Computed values

Crystal, Space group, Case, experiment, Functional, Remark, Atomic volume [Å3/atom]
GaInB3As5, Cm, -, -, PBEsol, -, 17.5
CsKCd2SPo2, Cm, "(001) biaxial strain, ε = +1.2%", -, rev-vdW-DF2, -, 38.0
ordered In1.5Al0.5S3, R3, -, -, PBEsol, -, 20.6
Cu3Au-type NiPt3, -, -, -, HSE06, doubtful, 14.4
RhAl3, Pm-3n, -, -, LDA, -, 14.2
MgO, F-43m, -, MgO (Fm-3m): volume 9.34 Å³/atom (diffraction), PBEsol, -, 12.0
CaAgGaTe3, Cm, -, -, LDA, -, 33.0
MgScZr, I4mm, -, -, PBEsol, -, 22.6
ScHf3N4, Pm-3m, -, -, AM05, -, 11.3
Cu2O, Pn-3m, at 2 GPa, Cu2O (Pn-3m) at ambient pressure: volume 12.97 Å³/atom (diffraction), rigid-ion Morse (force field), -, 12.8
NaCd2InSe2S2, Fmm2, -, -, rMS-RPBEl, -, 28.8
BeZnSe2, Pna21, under 1.5 GPa pressure, -, PBEsol, -, 19.0